AuScO2 (space group P63/mmc, No. 194) (+1.5% (0001) biaxial strain) was studied in revPBE, where its cell volume per atom equals 15 A^3/atom.
MgSiAs2 (space group R-3m) (+3% biaxial strain in the (0001) plane) was studied in DFT (PBEsol) (remark: without LO-TO splitting), where its highest phonon wavenumber at q = 0 (without LO–TO splitting) equals 282 cm^-1.
ordered Li2Se0.25S0.75 (space group Pm-3m, No. 221) was studied in revPBE, where its calculated lowest direct bandgap equals 3.209 eV.
In2Ga2As3F3 (space group R3, No. 146) was studied in DFT (LDA), where its density equals 4.986 g/cm3, its mean nearest-neighbour (NN) spacing equals 2.267 Å, its lattice parameter a equals 6.446 Å, its cell length c equals 18.07 Å and its average nearest-neighbor distance at the 4-coordinate As site equals 2.613 Å.
Within PET-OMAD-S+D3(BJ) (machine-learned potential), 6H-cadmium iodide (space group P-3m1, No. 164) (+3% (0001) biaxial strain) is found to have a cell volume per atom of 33 A^3/atom. Measurements on unstrained CdI2 (P3m1) find a volume of 35.47 Å³/atom (diffraction).
ordered Mg0.5Cd0.5S (space group P3m1, No. 156) was studied in HSE06@PBE, where its calculated lowest direct bandgap equals 2.851 eV.
Within Stillinger-Weber (force field), ordered ZnS0.5Te0.5 (space group P3m1, No. 156) (ordered P3m1 structure with 12% unlike-atom pairs) is found to have a cell volume per atom of 24 A^3/atom.
Al3PAs2 (space group I-4m2, No. 119) (under uniaxial strain of +3.6% in the [001] direction, other dimensions fixed) was studied in GW (G0W0 from PBE), where its calculated lowest direct bandgap equals 2.620 eV.